Simulation summary

formula	symmetry	system	experiment	theory	remark	result
cubic V3Ru	No. 225	(110) surface plane, film 10.4 angstroms in thickness	-	r2SCAN+SOC	-	density of states within about 0.2 eV of the Fermi level 0.926 states/eV per atom
monoclinic NbW4S8Se2	No. 8	two-dimensional crystal, 1L	-	HSE06	-	calculated band gap 0.00 eV
Ga2AlN2P	Imm2	-	-	r²SCAN	-	calculated smallest direct gap 0.675 eV
cubic barium silicide	-	Zn at the Si position (ZnSi), substitution level 1/32	-	r²SCAN	-	lattice constant a 6.742 Å; mean distance from the doped site to its 3 nearest neighbours 2.483 Å; change in volume per atom 0.213 %
MnS2	-	sheet	-	HSEsol	-	ionization potential 6.03 eV
Au3Ag2Zn2	C2/m	(001) surface, 18.9 Å film	-	r²SCAN	-	work function 4.61 eV
rhombohedral Mn3Fe5	No. 166	-	-	MEAM (force field)	not the ground state	volume 12.0 Å³ per atom
cubic Ni8N	No. 225	-	Ni8N (Fm-3m): a = 7.25 Å (film, electron diffraction)	r²SCAN	-	lattice constant a 7.147 Å
tetragonal Ca6SnSiO2	No. 139	-	-	MACE-MPA-0 (machine-learned potential)	doubtful: the cell and its end members may not have kept one structure	energy of mixing from Ca3SiO and Ca3SnO in the Pnma structure 1.809 meV/atom
tetragonal Ca2ZrPt3Ge4	No. 115	As at the Ge position (AsGe) (site 2 of 3), with 25% arsenic	-	HSE06	-	density of states within about 0.4 eV of the Fermi level 0.331 states/eV per atom
rhombohedral Y8Bi3SbTe4	No. 166	neutral B at an interstitial site (B_i), vs. pure elements, 32 atoms/cell	-	r²SCAN	-	defect formation energy 2.49 eV
rhombohedral ScGeBiTe4	No. 160	two-dimensional crystal, layer count 2	-	optB88-vdW	doubtful	work function 6.02 eV
orthorhombic Cu2ZnGeS2Se2	No. 31	(110) surface plane, film 10.0 angstroms in thickness	-	PBEsol	-	surface energy 0.30 J/m²
B2 TiCo	-	-	-	PBEsol+DMFT	-	largest lasting moment of a d shell in the paramagnet 0.492 μB; largest instantaneous moment of a d shell 1.627 μB
Rb4IrO4	C2/m	(010) surface, 12.9 Å film	-	MACE-MPA-0+D3(BJ) (machine-learned potential)	-	surface energy 0.71 J/m²
TaVB3	Cmcm	(001) surface, 7.6 Å film	-	HSE06	-	work function 4.52 eV
hexagonal dihafnium silicide (Hf2Si)	No. 189	-	-	HSE06	-	density of states within about 0.4 eV of the Fermi level 0.351 states/eV per atom; shear modulus (Hill average) 95.13 GPa; Young's modulus (Hill average) 234.4 GPa; elastic constant C11 278.5 GPa; elastic constant C12 79.62 GPa; elastic constant C13 97.80 GPa
Rb2SrSn2Se4	C2/m	(010) surface, 6.3 Å film	-	HISS	-	ionization potential 5.06 eV
cubic LiSr4B3N6	No. 229	neutral N vacancy (VN), 28-atom host supercell	-	r²SCAN	-	net spin moment of the cell 1 μB; largest spin moment on one atom 0.086 μB
tetragonal Ca2Ru4B2SnSi3	No. 107	-	-	HSE06	-	calculated band gap 0.00 eV
TiHf2TaSe8	C2/m	P substituting for Se (next to 1 Hf and 2 Ta), 1 in 24	-	HISS	-	density of states within about 0.4 eV of the Fermi level 0.237 states/eV per atom
tetragonal Mn3Fe4	No. 107	(100) surface plane, film 3.7 angstroms in thickness	-	PBEsol	doubtful	mean distance to the nearest neighbour 2.352 Å; distance between the film's outermost nuclei 3.214 Å; shortest distance between two atoms 2.235 Å
rhombohedral Sb2Te3	R-3m	Hg substituting for Sb, 1 in 14	-	HSE06	doubtful: it includes the strain energy of another functional's geometry	substitution energy 0.24 eV
triclinic Ge7Si7C2	No. 1	In at the Si position (InSi) (site 2 of 7), substitution level 1/14	-	HSE06	-	calculated gap between filled and empty levels 0.000 eV
RhSbS3	-	Ni at the Rh position (NiRh) in a sheet, substitution level 1/8	-	HSE06	doubtful: the moment doesn't fit the electron count, so bands are partly filled on this k-mesh	calculated widest gap near the Fermi level 0.933 eV; calculated gap between filled and empty levels 0.000 eV; net spin moment of the cell 1.5 μB; largest spin moment on one atom 1.487 μB
monoclinic Na2MgIrO4	No. 10	-	-	LAK	-	density of states within about 0.4 eV of the Fermi level 0.200 states/eV per atom; spin polarisation near the Fermi level -85.19 %; largest spin moment on one atom 0.695 μB
hexagonal HfTi6SiC4	No. 187	neutral Ti vacancy (VTi) (site 2 of 3), vs. pure elements, 48 atoms/cell	-	SG4	doubtful: it includes the strain energy of another functional's geometry	defect formation energy 5.15 eV
ZrGa2	Cmmm	-	a = 3.994, b = 12.894, c = 4.123 Å (diffraction, on the paper's own axes)	r²SCAN	-	lattice constant a 3.984 Å; lattice constant b 12.91 Å; lattice constant c 4.129 Å
Mg3CdSn2O8	Pm	-	-	SevenNet-l3i5 (machine-learned potential)	-	transverse speed of sound in a polycrystal 3.344 km/s; elastic Debye temperature 483.7 K
tetragonal PtCu2	No. 141	(110) surface plane, film 7.8 angstroms in thickness	-	r²SCAN	-	density of states within about 0.2 eV of the Fermi level 0.576 states/eV per atom
orthorhombic lanthanum monosilicide (LaSi)	No. 63	-	a = 4.562, b = 13.48, c = 6.626 Å (on the paper's own axes); LaSi (Pnma): density = 5.43 g/cm³ (X-ray)	r²SCAN	-	lattice constant a 4.611 Å; lattice constant b 13.44 Å; lattice constant c 6.657 Å; density 5.380 g/cm³; mean distance to the nearest neighbour 2.822 Å; mean distance from La to its 6 nearest neighbours 3.190 Å
rhombohedral vanadium(IV) telluride (VTe2)	No. 160	-	-	rev-vdW-DF2	-	density of states within about 0.2 eV of the Fermi level 0.490 states/eV per atom; mean Fermi velocity 2.427 10⁵ m/s; spin polarisation near the Fermi level -48.01 %; largest spin moment on one atom 0.846 μB